First-principles data

Cd6S5Se (P31m); r2SCAN; cell volume per atom 26 A^3/atom
RhSn (P213), at 1.5 GPa; PET-OMAD-S (machine-learned potential); cell volume per atom 17 A^3/atom; vs observed: RhSn (P213) at ambient pressure: volume 16.90 Å³/atom (diffraction)
CTi$_6$ (P$\bar{3}$1m, #162); HSE06; cell volume per atom 16 A^3/atom
C$_3$SiTi$_8$ (R$\bar{3}$m, #166); rMS-RPBEl; cell volume per atom 15 A^3/atom
Ta4Nb4Mo (I4/mmm); PET-OMat-S (machine-learned potential); cell volume per atom 18 A^3/atom
Ca$_3$CdO$_4$ (Pmmm, #47); PBEsol; cell volume per atom 13 A^3/atom
MoPt$_3$ (R$\bar{3}$m, #166); r2SCAN; cell volume per atom 15 A^3/atom
Ge$_2$Mo$_3$V$_3$ (Pmm2, #25); r2SCAN; cell volume per atom 14 A^3/atom
perfluoronaphthalene (C$_{10}$F$_8$); PET-OMat-S+D3(BJ) (machine-learned potential); cell volume per atom 13 A^3/atom; vs observed: volume 11.76 Å³/atom (100 K, diffraction)
AgO$_2$Pt (P2/m, #10); PBE0; cell volume per atom 14 A^3/atom
C2H6Hg (P21/c); rVV10; cell volume per atom 11 A^3/atom
SnU (Pm$\bar{3}$m, #221); PBEsol; cell volume per atom 25 A^3/atom
Pb5S2SeTe2 (I4mm), at 2 GPa; r2SCAN; cell volume per atom 30 A^3/atom
STe$_5$Zn$_6$ (P3m1, #156); PBEsol; cell volume per atom 26 A^3/atom
AuIn$_4$La$_{12}$Pd (P$\bar{6}$2m, #189), -2.25% biaxial strain in the (0001) plane; PBEsol; cell volume per atom 30 A^3/atom
β-Al$_2$O$_5$Ti (Cmcm, #63), +1% uniaxial strain along [001]; PBEsol; cell volume per atom 10 A^3/atom
VRuIrSi3 (Pmm2); MACE-MPA-0 (machine-learned potential); cell volume per atom 16 A^3/atom
AlAs$_7$Ga$_6$InSb (Cm, #8); PBEsol; cell volume per atom 24 A^3/atom
Cd3Hg2S3Te2 (I-4m2), -1.2% uniaxial strain along [001]; HSE06; cell volume per atom 29 A^3/atom
Hg$_4$Se$_2$Te$_3$Zn (I$\bar{4}$m2, #119); PBEsol; cell volume per atom 31 A^3/atom
Au$_5$Pd (P4/mmm, #123); LDA; cell volume per atom 16 A^3/atom
CdNZr$_2$ (Cmcm, #63); N12; cell volume per atom 17 A^3/atom
C$_{16}$H$_{22}$Br$_6$F$_2$N$_2$Pb (P$\bar{1}$, #2); r2SCAN+D3(BJ); cell volume per atom 12 A^3/atom
Ba$_3$Cr$_2$O$_8$ (R$\bar{3}$m, #166), +1.5% biaxial strain in the (10-10) plane; LDA; cell volume per atom 15 A^3/atom; vs observed: unstrained Ba3Cr2O8 (R-3m): volume 15.74 Å³/atom (diffraction)